DFT results

SmNaP2S6 (P2_1/c, monoclinic) was studied in BEEF-vdW, where its atomic volume equals 23.0 Å3/atom. Experimentally, it has a volume of 21.80 Å³/atom (diffraction). Within BEEF-vdW, CaF2 (Fm-3m, cubic) is found to have an atomic volume of 14.3 Å3/atom. When it is measured, the volume is 13.59 Å³/atom (298 K, diffraction). scheelite GdLiF4 was studied in DFT-LDA, where its ΔH_f equals -3.95 eV/atom. K2O2 (Cmce, orthorhombic) was studied in MS2, where its a-axis length equals 6.716 Å, its unit-cell parameter b equals 6.987 Å and its unit-cell edge length c equals 6.453 Å. Experiment gives it a = 6.736, b = 7.001, c = 6.479 Å (diffraction, on the paper's own axes).